Calculated properties

[HSEsol] ceria (CeO2), (001) in-plane biaxial strain of -2.4%: theoretical lowest direct band-gap energy E_dir = 3.831 eV [experiment: unstrained CeO2 (cubic fluorite, Fm-3m): smallest direct gap = 3.27 eV (powder, UV-vis absorption)]
[DFT (PBEsol)] GaAl2N3 (space group P4/nmm), at 5 GPa: theoretical lowest direct band-gap energy E_dir = 2.546 eV [experiment: GaAl2N3 (alloy, P63mc): band gap = 4.87 eV (film, optical transmittance and reflectance)]